compound & symmetry & experiment & functional & remark & result \\
\hline
Bi5SbSe3Te3 & P3m1 & - & GFN1-xTB (tight binding) & - & arithmetic mean of the Voigt and Reuss shear moduli 14.07 GPa; Young's modulus (Voigt–Reuss–Hill average) 39.35 GPa; c11 85.37 GPa; c12 54.44 GPa; c13 56.12 GPa; c33 77.88 GPa \\
Cu3AlIn2O6 & No. 12 & - & PBEsol & - & arithmetic mean of the Voigt and Reuss shear moduli 49.79 GPa; Young's modulus (Voigt–Reuss–Hill average) 134.4 GPa; maximum zone-centre vibrational frequency of the computational cell 690.3 cm^-1; excess enthalpy over a mechanical mixture of R-3m CuInO2 and R-3m CuAlO2 28.01 meV atom⁻¹ \\
ordered Si0.125Ge0.875 & No. 215 & - & AM05 & - & arithmetic mean of the Voigt and Reuss shear moduli 49.34 GPa; Young's modulus (Voigt–Reuss–Hill average) 119.6 GPa; mixing energy relative to Si and Ge in the Fd-3m structure 9.060 meV atom⁻¹; Poisson's ratio (Hill) 0.212; Vickers hardness predicted by an empirical model 7.451 GPa; v_L (polycrystal) 5.254 km/s \\
In2Ga4P3As3 & No. 1 & - & r2SCAN & - & arithmetic mean of the Voigt and Reuss shear moduli 43.86 GPa; Young's modulus (Voigt–Reuss–Hill average) 109.7 GPa; Poisson's ratio (Hill) 0.250; Vickers hardness predicted by an empirical model 6.623 GPa; v_L (polycrystal) 5.168 km/s; transverse elastic wave velocity in the polycrystal 2.983 km/s \\
Hf3Co3Ge2Si & No. 174 & - & MACE-MPA-0 (machine-learned potential) & - & arithmetic mean of the Voigt and Reuss shear moduli 86.37 GPa; Young's modulus (Voigt–Reuss–Hill average) 222.4 GPa; c11 258.1 GPa; c12 111.9 GPa; c13 142.8 GPa; c33 261.7 GPa \\
HgZn4S5 & R3m & - & Stillinger-Weber (force field) & - & arithmetic mean of the Voigt and Reuss shear moduli 23.96 GPa; Young's modulus (Voigt–Reuss–Hill average) 65.37 GPa; c11 112.5 GPa; c12 60.94 GPa; c13 63.37 GPa; c33 122.2 GPa \\
SrHfSbBi & R3m & - & PET-MAD-S 1.6 (machine-learned potential) & - & arithmetic mean of the Voigt and Reuss shear moduli 31.95 GPa; Young's modulus (Voigt–Reuss–Hill average) 79.43 GPa; c11 92.56 GPa; c12 22.85 GPa; c13 37.41 GPa; c33 83.29 GPa \\
Mo3WO12 & P1 & - & PET-OMat-S (machine-learned potential) & - & arithmetic mean of the Voigt and Reuss shear moduli 32.42 GPa; Young's modulus (Voigt–Reuss–Hill average) 77.52 GPa; maximum zone-centre vibrational frequency of the computational cell 966.0 cm^-1; Poisson's ratio (Hill) 0.195; v_L (polycrystal) 4.173 km/s; transverse elastic wave velocity in the polycrystal 2.567 km/s \\
cubic BaSnO3 & No. 221 & shear modulus = 99.9 GPa (polycrystal, 95% dense, ultrasonic pulse-echo), Young's modulus = 244 GPa (powder, ultrasonic pulse-echo), Poisson's ratio = 0.22 (cubic, ceramic, 298 K, about 95% dense, derived from measured E and G) & PBE & - & arithmetic mean of the Voigt and Reuss shear moduli 88.87 GPa; Young's modulus (Voigt–Reuss–Hill average) 218.7 GPa; c11 251.0 GPa; c12 77.47 GPa; c44 90.31 GPa; Poisson's ratio (Hill) 0.231 \\
Cd6S5Se & No. 156 & - & MACE-MPA-0 (machine-learned potential) & - & arithmetic mean of the Voigt and Reuss shear moduli 14.43 GPa; Young's modulus (Voigt–Reuss–Hill average) 39.40 GPa; c11 67.75 GPa; c12 41.99 GPa; c13 33.57 GPa; c33 84.30 GPa \\
Si3GeSn2 & P3m1 & - & SevenNet-0 (machine-learned potential) & - & arithmetic mean of the Voigt and Reuss shear moduli 7.75 GPa; Young's modulus (Voigt–Reuss–Hill average) 22.15 GPa; c11 71.88 GPa; c12 42.04 GPa; c13 39.26 GPa; c33 85.57 GPa \\
Nb3W5 & No. 229 & - & MACE-MPA-0 (machine-learned potential) & - & arithmetic mean of the Voigt and Reuss shear moduli 109.2 GPa; Young's modulus (Voigt–Reuss–Hill average) 292.5 GPa; c11 511.4 GPa; c12 198.0 GPa; c44 85.54 GPa; maximum zone-centre vibrational frequency of the computational cell 245.1 cm^-1 \\
InGaSe2 & P63mc & - & PET-OMat-S+D3(BJ) (machine-learned potential) & - & arithmetic mean of the Voigt and Reuss shear moduli 15.74 GPa; Young's modulus (Voigt–Reuss–Hill average) 40.19 GPa; c11 72.38 GPa; c12 24.50 GPa; c13 11.82 GPa; c33 42.22 GPa \\
In3PAsSb & P3m1 & - & PBE & doubtful & arithmetic mean of the Voigt and Reuss shear moduli 18.83 GPa; Young's modulus (Voigt–Reuss–Hill average) 49.70 GPa; c11 71.26 GPa; c12 40.02 GPa; c13 24.72 GPa; c33 91.35 GPa \\
Co2Pt3Ni & C2/m & - & EAM (force field) & - & arithmetic mean of the Voigt and Reuss shear moduli 63.78 GPa; Young's modulus (Voigt–Reuss–Hill average) 174.9 GPa; Poisson's ratio (Hill) 0.371; v_L (polycrystal) 4.349 km/s; transverse elastic wave velocity in the polycrystal 1.970 km/s; Debye temperature derived from elastic moduli 282.5 K \\
Li4PbSe2I2 & No. 123 & - & PBE & - & arithmetic mean of the Voigt and Reuss shear moduli 11.22 GPa; Young's modulus (Voigt–Reuss–Hill average) 28.90 GPa; c11 40.73 GPa; c12 17.36 GPa \\
Cd2TiSnO6 & No. 146 & - & MACE-MPA-0 (machine-learned potential) & - & arithmetic mean of the Voigt and Reuss shear moduli 39.32 GPa; Young's modulus (Voigt–Reuss–Hill average) 107.5 GPa; c11 246.5 GPa; c12 126.1 GPa; c13 85.62 GPa; c33 167.4 GPa \\
In2Al3GaN6 & No. 1 & - & SevenNet-0 (machine-learned potential) & - & arithmetic mean of the Voigt and Reuss shear moduli 86.78 GPa; Young's modulus (Voigt–Reuss–Hill average) 222.8 GPa; maximum zone-centre vibrational frequency of the computational cell 673.8 cm^-1; excess enthalpy over a mechanical mixture of Cmc21 InAl2N3 and Cmc21 InGa2N3 -2.612 meV atom⁻¹; Poisson's ratio (Hill) 0.283; Vickers hardness predicted by an empirical model 13.10 GPa \\
TiNbRu4Al2 & No. 166 & - & SevenNet-l3i5 (machine-learned potential) & - & arithmetic mean of the Voigt and Reuss shear moduli 61.92 GPa; Young's modulus (Voigt–Reuss–Hill average) 168.6 GPa; c11 291.7 GPa; c12 165.9 GPa; c13 152.6 GPa; c33 304.8 GPa \\
In3PSb2 & No. 44 & - & SevenNet-0 (machine-learned potential) & - & arithmetic mean of the Voigt and Reuss shear moduli 12.45 GPa; Young's modulus (Voigt–Reuss–Hill average) 33.80 GPa; Poisson's ratio (Hill) 0.357; Vickers hardness predicted by an empirical model 1.880 GPa; v_L (polycrystal) 3.286 km/s; transverse elastic wave velocity in the polycrystal 1.549 km/s \\
cubic GaAs & - & shear modulus = 46.6 GPa, Young's modulus = 116 GPa, C11 = 117.6 GPa (single crystal), C12 = 53.7 GPa (cubic, single crystal), C44 = 59.4 GPa (at room temperature, on a single crystal), Poisson's ratio = 0.24 & PBEsol & - & arithmetic mean of the Voigt and Reuss shear moduli 43.01 GPa; Young's modulus (Voigt–Reuss–Hill average) 107.0 GPa; c11 109.6 GPa; c12 49.66 GPa; c44 54.79 GPa; Poisson's ratio (Hill) 0.244 \\
B2 FeCo & Pm-3m & ordered moment = 2.9 μB (for Fe) & optB88-vdW & - & arithmetic mean of the Voigt and Reuss shear moduli 80.17 GPa; Young's modulus (Voigt–Reuss–Hill average) 208.9 GPa; largest local spin magnetic moment μ_spin 2.794 Bohr magnetons; Poisson's ratio (Hill) 0.303; v_L (polycrystal) 5.852 km/s; transverse elastic wave velocity in the polycrystal 3.112 km/s \\
ordered Si0.75Ge0.25C & No. 215 & - & r2SCAN & - & arithmetic mean of the Voigt and Reuss shear moduli 191.0 GPa; Young's modulus (Voigt–Reuss–Hill average) 444.2 GPa; excess enthalpy over a mechanical mixture of F-43m SiC and F-43m GeC 7.118 meV atom⁻¹; Poisson's ratio (Hill) 0.163; Vickers hardness predicted by an empirical model 28.84 GPa; v_L (polycrystal) 10.95 km/s \\
CoPtPdNi & No. 99 & - & PET-OMat-S (machine-learned potential) & - & arithmetic mean of the Voigt and Reuss shear moduli 83.52 GPa; Young's modulus (Voigt–Reuss–Hill average) 215.4 GPa; c11 316.0 GPa; c12 79.20 GPa; c13 130.4 GPa; c33 226.1 GPa \\